| Crystal | Space group | System | observed | Functional | Remark | Result |
|---|---|---|---|---|---|---|
| Cr3Si-type V3Au | - | - | - | TPSS | doubtful: it includes the strain energy of another functional's geometry | heat of formation -0.04 eV/atom |
| orthorhombic Na2PtO2 | Immm | -1.2% biaxial strain in the (001) plane | - | PET-OMAD-S (machine-learned potential) | without LO-TO splitting | maximum zone-center phonon frequency (no LO-TO splitting) 570 cm-1 |
| orthorhombic sodium manganese silicate | Pmn2_1 | - | - | PBE+U | - | magnetization M 0.62 μB/atom |
| Nb2AsP | Imm2 | -0.5% uniaxial strain along [100] | - | DFT-PBE | - | longest As–neighbour distance in the first coordination sphere 2.633 angstrom; average Poisson strain 0.158 % |
| orthorhombic Nb2CuAl | Pmmm | +1% biaxial strain in the (001) plane | - | DFT-r2SCAN | without LO-TO splitting | maximum zone-center phonon frequency (no LO-TO splitting) 346 cm-1 |
| monoclinic CoNiAu2Sn4 | C2/m | - | - | WC | - | bulk modulus B0 120 GPa |
| Fe4GaAlB4 | Cmmm | spins alternating (001) planes | - | DFT-PBEsol | doubtful: it includes the strain energy of another functional's geometry | energy relative to the ferromagnetically initialized state 39.90 meV per Fe atom |
| Sc5GaN6 | C2/m | - | - | DFT-r2SCAN | - | heat of formation -1.83 eV/atom |
| tetragonal CaCdSn2 | P4/mmm | +2.4% biaxial strain in the (001) plane | - | DFT-PBE | - | computed band gap 0.00 eV |
| cubic VGe3 | Pm-3n | +2.4% uniaxial strain along [111], other dimensions held | - | MACE-MPA-0 (machine-learned potential) | - | strain-induced change in total energy 3.828 meV/atom; applied uniaxial stress (σ > 0 for tension) 3.336 GPa |
| cubic Li3Zn | Fm-3m | - | - | PBE+SOC | - | computed band gap 0.00 eV |
| monoclinic SiGe | Pm | - | - | Tersoff (force field) | - | atomic volume 21.3 A^3/atom |
| rock-salt nickel(II) oxide | - | +1.6% biaxial strain in the (110) plane | unstrained NiO (rocksalt (cubic), antiferromagnetic, Fm-3m): ordered moment = 1.77 μB (for Ni) | DFT-PBEsol | not the ground state | N(E) within ~0.2 eV of EF 0.729 states/eV per atom; average Fermi velocity 2.904 10⁵ m/s; spin polarization P close to the Fermi level -7.09 %; largest local magnetic moment (spin contribution) 1.357 μB |
| orthorhombic BaSrF2Cl2 | Imma | +1% uniaxial strain along [010] | - | DFT-PBE | - | electron band mass 0.59 m₀ |
| Pt4S4SeTe3 | R3m | - | - | DFT-PBEsol | - | direction-averaged hole mass mh (harmonic mean) 1.393 m₀ |
| tetragonal Ta5Fe4Sn4 | I4/m | - | - | DFT-PBE | - | atomic volume 17.9 A^3/atom |